{"formula": "willemite-II Si3N4", "sg": "I-43d", "case": "-3% biaxial strain in the (111) plane", "xc": "BLYP", "E_strain [meV/atom]": 33.27, "mean in-plane normal stress in the tension-positive convention [GPa]": -18.33}
{"formula": "weberite-type Y3TaO7", "sg": "C2221", "case": "-1.5% biaxial strain in the (001) plane", "xc": "PBEsol", "V/N [Å³ per atom]": 12.9, "experiment": "unstrained Y3TaO7 (C2221): volume 13.17 Å³/atom (diffraction)"}
{"formula": "triclinic Cs2K2Mn3O5", "sg": "P-1", "xc": "r²SCAN", "net spin moment [Bohr magnetons per atom]": 0.00}
{"formula": "tetragonal AlNbO4", "sg": "P-4m2", "case": "at 5 GPa", "xc": "PBE0@PBE", "theoretical direct gap E_g,dir [eV]": 4.965}
{"formula": "tetragonal TiTaAl2", "sg": "P4/mmm", "xc": "PBE", "density of states within about 0.2 eV of the Fermi energy [states/eV per atom]": 0.687, "ħω_p (directional average) [eV]": 5.041, "basal-plane Drude plasma energy ħω_p [eV]": 4.998, "Drude ħω_p (c-axis component) [eV]": 5.126, "directionally averaged resistivity–mean free path product [10⁻¹⁶ Ω m²]": 10.19, "basal-plane ρλ [10⁻¹⁶ Ω m²]": 9.905}
{"formula": "rock-salt SrS", "xc": "HSE06@PBE", "theoretical direct gap E_g,dir [eV]": 4.063, "experiment": "smallest direct gap 4.83 eV (NaCl structure, 2 K, at X)"}
{"formula": "trigonal WSiC2", "sg": "P3m1", "case": "-3% biaxial strain in the (0001) plane", "xc": "PBEsol", "density of states within about 0.2 eV of the Fermi energy [states/eV per atom]": 0.422}
{"formula": "tetragonal CdCo3O4", "sg": "P-4m2", "xc": "PET-OMat-S (machine-learned potential)", "remark": "not the ground state", "V/N [Å³ per atom]": 13.3}
{"formula": "orthorhombic ordered Zr0.5Ti0.5Pb", "sg": "Pmma", "case": "+3% uniaxial strain along [100], other dimensions held", "xc": "LDA", "density of states within about 0.2 eV of the Fermi energy [states/eV per atom]": 0.580, "E_strain [meV/atom]": 8.542, "σ (uniaxial, tension positive) [GPa]": 4.172}
{"formula": "orthorhombic KLiTa2O6", "sg": "Pmm2", "case": "-1.6% uniaxial strain along [010]", "xc": "PBE", "theoretical direct gap E_g,dir [eV]": 2.396}
{"formula": "tetragonal ordered Sr0.5Ca0.5Te", "sg": "P4/mmm", "xc": "PBEsol", "hole effective mass m_h* harmonically averaged over directions [mₑ]": 0.312, "modulus of rigidity (Hill average) [GPa]": 23.31, "Young's modulus (Voigt–Reuss–Hill average) [GPa]": 58.03, "elastic tensor component C11 [GPa]": 67.34, "elastic tensor component C12 [GPa]": 34.58}
{"formula": "orthorhombic CoPtNi", "sg": "Imm2", "case": "-2% biaxial strain in the (001) plane", "xc": "PBE", "V/N [Å³ per atom]": 12.4}